DFT results

Ga2Cu9Au (space group P3m1) (+1.6% biaxial strain in the (0001) plane) was studied in PET-OMAD-S (machine-learned potential), where its volume equals 12.9 Å^3/atom.
Within DFT (PBE), 4H-Ge (+1.5% biaxial strain in the (0001) plane) is found to have a volume of 24.6 Å^3/atom. Experimentally, unstrained Ge (Fd-3m) has a volume of 22.63 Å³/atom (diffraction).
Within EAM (force field), Ti6AgAu (space group I4/mmm) is found to have a volume of 18.0 Å^3/atom.
Within DFT (PBEsol), tetragonal TiBaO3 (space group P4mm) (+1.5% biaxial strain in the (001) plane) is found to have a volume of 12.8 Å^3/atom. Experiment gives unstrained TiBaO3 (P4mm) a volume of 12.86 Å³/atom (diffraction).
SnSi4 (space group R3m) (-1.2% biaxial strain in the (0001) plane) was studied in GFN1-xTB (tight binding), where its volume equals 23.3 Å^3/atom.
Within optB88-vdW, 4H-ZnS (started as P63mc (form 1)) is found to have a volume of 20.1 Å^3/atom. Measurements on it find a volume of 19.81 Å³/atom (4-layer polytype, diffraction).
SnSi7 (space group P-43m) was studied in SCAN, where its volume equals 21.6 Å^3/atom.
Within DFT (r2SCAN), TaAsO (space group P2_1/c) is found to have a volume of 15.5 Å^3/atom.
TaBiSn2O6 (space group Fm-3m) was studied in DFT (r2SCAN), where its volume equals 15.4 Å^3/atom.
Ni3Fe3O8 (space group Imm2) was studied in DFT (PBEsol) (remark: doubtful), where its volume equals 9.4 Å^3/atom.
Ge9Si (space group R3m) (-1.5% biaxial strain in the (0001) plane) was studied in DFT (PBE), where its volume equals 23.1 Å^3/atom.
Ti2GeSi3 (space group C2) was studied in DFT (PBEsol), where its volume equals 14.2 Å^3/atom.
In4Se3S (space group R3m) was studied in PBE+D3(BJ), where its volume equals 28.5 Å^3/atom.
SnSe2 (space group P4_2/mnm) was studied in DFT (PBEsol), where its volume equals 27.5 Å^3/atom. In experiments on SnSe2 (P-3m1), the volume is 25.73 Å³/atom (diffraction).
Within PET-OMat-S (machine-learned potential), MoW3O12 (space group P4/mmm) (-1% biaxial strain in the (110) plane) is found to have a volume of 14.1 Å^3/atom.
Within PET-OMat-S (machine-learned potential), AlSb (space group F-43m) is found to have a volume of 30.2 Å^3/atom. As measured, it has a volume of 28.86 Å³/atom (diffraction).